When AlVO4 (aluminium orthovanadate) (space group P2/c) is calculated with DFT-HSE06, the theoretical smallest direct gap is 2.858 eV.

When Bi1 In4 Sb3 (space group I4mm) (external pressure of 2 GPa) is calculated with DFT-PBEsol (remark: without LO-TO splitting), the highest zone-center phonon is 144 cm-1.

We ran PET-OMat-S (machine-learned potential) on C1 N4 Nb4 Ti1 (space group P-6m2) and found that its shear modulus (Hill average) is 183.7 GPa, its Young's modulus (Hill average) is 454.1 GPa, its elastic constant C11 is 521.6 GPa, its elastic constant C12 is 159.1 GPa, its elastic constant C13 is 135.3 GPa and its elastic constant C33 is 696.3 GPa. Measurements on C1 N4 Nb4 Ti1 (alloy, Fm-3m) find a Young's modulus of 460 GPa (sound velocity).

When Sb4 Se3 (space group Pnma) (external pressure of 0.5 GPa) is calculated with r²SCAN+D3(BJ), the lowest optical phonon at the zone centre (negative if imaginary) is 16.11 cm⁻¹.